Formula	Space group	System	Functional	Remark	Result	lab value
InKSbH	R3m	-	PBEsol	-	computed widest band gap in the vicinity of the Fermi level 0.825 eV; computed gap between the highest occupied and lowest unoccupied levels 0.825 eV	-
Zn₅Hg₃S₃Se₅	P3m1	neutral selenium antisite on the zinc site (Se_Zn) (site 4 of 5), simulation box of 48 atoms	HSE06	-	computed widest band gap in the vicinity of the Fermi level 1.062 eV; computed gap between the highest occupied and lowest unoccupied levels 1.062 eV	-
ZnSiPAs	I2₁2₁2₁	-	HSE06	-	computed widest band gap in the vicinity of the Fermi level 1.802 eV; computed gap between the highest occupied and lowest unoccupied levels 1.802 eV	-
Ni₂TiZrGe₂	R3m	lanthanum replacing zirconium (La_Zr), sublattice concentration 1/4	HSE06	-	computed widest band gap in the vicinity of the Fermi level 0.638 eV; computed gap between the highest occupied and lowest unoccupied levels 0.000 eV	-
Cs5AuO2Se	P4/mmm	neutral Au-on-Se antisite, 36-atom cell	HSE06	-	computed widest band gap in the vicinity of the Fermi level 1.703 eV; net μ_spin per cell 1 Bohr magnetons; maximum atom-resolved spin moment 0.007 Bohr magnetons	-
AlInAsSb	Pm	-	optB88-vdW	-	computed widest band gap in the vicinity of the Fermi level 0.242 eV; computed gap between the highest occupied and lowest unoccupied levels 0.242 eV	-
ReVMo₂Te₈	Imm2	-	LDA	-	computed widest band gap in the vicinity of the Fermi level 0.412 eV; computed gap between the highest occupied and lowest unoccupied levels 0.412 eV	-
IrPbNaH₆	F-43m	bismuth replacing lead (Bi_Pb), sublattice concentration 1/4	HSE06	-	computed widest band gap in the vicinity of the Fermi level 2.711 eV; computed gap between the highest occupied and lowest unoccupied levels 0.000 eV	-
Ge₇Si₅	Pm	neutral silicon antisite on the germanium site (Si_Ge) (site 3 of 7), simulation box of 24 atoms	HSE06	-	computed widest band gap in the vicinity of the Fermi level 1.033 eV; computed gap between the highest occupied and lowest unoccupied levels 1.033 eV	-
Zn₃Mg₂S₄Se	I-4m2	-	DD-PBE0	-	computed widest band gap in the vicinity of the Fermi level 3.884 eV; computed gap between the highest occupied and lowest unoccupied levels 3.884 eV	-
CdSrCs₂As₂	P-4m2	-	PBEsol+D3(BJ)	-	computed widest band gap in the vicinity of the Fermi level 0.567 eV; computed gap between the highest occupied and lowest unoccupied levels 0.567 eV	-
SrI₂	Pbca	tellurium replacing iodine (Te_I) (3-fold site), sublattice concentration 1/16	HSE06	-	computed widest band gap in the vicinity of the Fermi level 2.598 eV; computed gap between the highest occupied and lowest unoccupied levels 1.579 eV; net μ_spin per cell 1 Bohr magnetons	-
Zn₃Cd₂Be₂S₇	Cm	-	GW (G₀W₀@r2SCAN)	-	computed widest band gap in the vicinity of the Fermi level 3.374 eV; computed gap between the highest occupied and lowest unoccupied levels 3.374 eV	-
BiMgBaF	P4/nmm	-	HSE06	-	computed widest band gap in the vicinity of the Fermi level 1.509 eV; computed gap between the highest occupied and lowest unoccupied levels 1.509 eV	band gap 0.9 eV (LaOAgS-type (1111) tetragonal, powder, diffuse reflectance)
Sb₂AsS₂	C2/m	silicon replacing arsenic (Si_As), sublattice concentration 1/6	HSE06+D3(BJ)	-	computed widest band gap in the vicinity of the Fermi level 0.589 eV; computed gap between the highest occupied and lowest unoccupied levels 0.000 eV	-
CsNiBr3	P63/mmc	neutral Br vacancy, 30-atom cell	DD-r2SCANH	-	computed widest band gap in the vicinity of the Fermi level 2.355 eV; computed gap between the highest occupied and lowest unoccupied levels 1.694 eV; net μ_spin per cell 11 Bohr magnetons; maximum atom-resolved spin moment 1.679 Bohr magnetons	-
NaBH₃	P-1	neutral missing hydrogen atom (v_H) (site 3 of 3), simulation box of 60 atoms	HSE06	-	computed widest band gap in the vicinity of the Fermi level 2.469 eV; computed gap between the highest occupied and lowest unoccupied levels 2.469 eV; net μ_spin per cell 1 Bohr magnetons; maximum atom-resolved spin moment 0.111 Bohr magnetons	-
HfSn3O8	Cm	Sb substituting for Sn (site 1 of 3), 1 in 9	r2SCAN	-	computed widest band gap in the vicinity of the Fermi level 2.643 eV; computed gap between the highest occupied and lowest unoccupied levels 0.000 eV	-
Zn₄As₂Se	Cmcm	gallium replacing zinc (Ga_Zn) (4-fold site), sublattice concentration 1/16	SG4	-	computed widest band gap in the vicinity of the Fermi level 0.208 eV; computed gap between the highest occupied and lowest unoccupied levels 0.000 eV	-
Sn₂MoO₆	P4₂/mnm	fluorine replacing oxygen (F_O) (site 1 of 2), sublattice concentration 1/24	HSE06	-	computed widest band gap in the vicinity of the Fermi level 1.343 eV; computed gap between the highest occupied and lowest unoccupied levels 1.343 eV; net μ_spin per cell 9 Bohr magnetons; maximum atom-resolved spin moment 1.912 Bohr magnetons	-
Al₄Ga₄NP₇	Cm	neutral oxygen interstitial defect (Oᵢ), simulation box of 32 atoms	LDA	doubtful: the cells may differ in a second way, such as a distortion that only some of them made, so their differences needn't come from the stated change	computed widest band gap in the vicinity of the Fermi level 0.867 eV; computed gap between the highest occupied and lowest unoccupied levels 0.867 eV	-
CdCu₂GeSTe₃	Cm	-	HSE06	doubtful	computed widest band gap in the vicinity of the Fermi level 0.843 eV	-
Al₂InP₂Sb	Cm	selenium replacing phosphorus (Se_P) (next to 2 Al and 2 In), doped with 25% selenium	PBEsol	-	computed widest band gap in the vicinity of the Fermi level 0.905 eV; computed gap between the highest occupied and lowest unoccupied levels 0.000 eV	-
Cs₂TeCl₄I₂	I4/mmm	-	HSE06	-	computed widest band gap in the vicinity of the Fermi level 2.482 eV; computed gap between the highest occupied and lowest unoccupied levels 2.482 eV	-
Ba2LaTaO6	R-3	Sc substituting for Ta, 1 in 4	r2SCAN0	-	computed widest band gap in the vicinity of the Fermi level 4.609 eV; computed gap between the highest occupied and lowest unoccupied levels 0.000 eV; net μ_spin per cell 2 Bohr magnetons; maximum atom-resolved spin moment 0.346 Bohr magnetons	-
chalcopyrite AlCuSe₂	-	iridium replacing aluminum (Ir_Al), sublattice concentration 1/10	PBEsol	doubtful	computed widest band gap in the vicinity of the Fermi level 0.422 eV	undoped AlCuSe2 (I-42d): band gap 2.72 eV (298 K, direct)
SrLi₂SiO₄	I-42m	neutral missing strontium atom (v_Sr), simulation box of 32 atoms	DD-RSH-CAM	-	computed widest band gap in the vicinity of the Fermi level 5.248 eV; computed gap between the highest occupied and lowest unoccupied levels 2.679 eV; net μ_spin per cell 2 Bohr magnetons; maximum atom-resolved spin moment 0.461 Bohr magnetons	-
Pb7S3Se4	Cm	As substituting for S (site 2 of 3), 1 in 9	r2SCAN+rVV10	-	computed widest band gap in the vicinity of the Fermi level 0.388 eV; computed gap between the highest occupied and lowest unoccupied levels 0.000 eV	-
Pb3O4	P42/mbc	Nb substituting for Pb (6-fold site), 1 in 12	B3LYP	doubtful: the run may have ended in a false, metastable or unconverged electronic or spin state	computed widest band gap in the vicinity of the Fermi level 0.768 eV; computed gap between the highest occupied and lowest unoccupied levels 0.000 eV; net μ_spin per cell 0.000 Bohr magnetons; maximum atom-resolved spin moment 0.000 Bohr magnetons	undoped Pb3O4 (red lead, P42/mbc): band gap 2.25 eV
YInGeS4	P21	neutral Y-on-In antisite, 28-atom cell	HSE06	-	computed widest band gap in the vicinity of the Fermi level 1.790 eV; computed gap between the highest occupied and lowest unoccupied levels 1.790 eV	-
Sn₂Ge₃Te₅	R3m	bismuth replacing germanium (Bi_Ge) (site 3 of 3), doped with 8.33% bismuth	r2SCAN+rVV10	-	computed widest band gap in the vicinity of the Fermi level 0.367 eV; computed gap between the highest occupied and lowest unoccupied levels 0.000 eV	-
Al₃In₃PAs₅	R3	tin replacing aluminum (Sn_Al) (site 3 of 3), sublattice concentration 1/6	LDA	-	computed widest band gap in the vicinity of the Fermi level 0.319 eV; computed gap between the highest occupied and lowest unoccupied levels 0.000 eV	-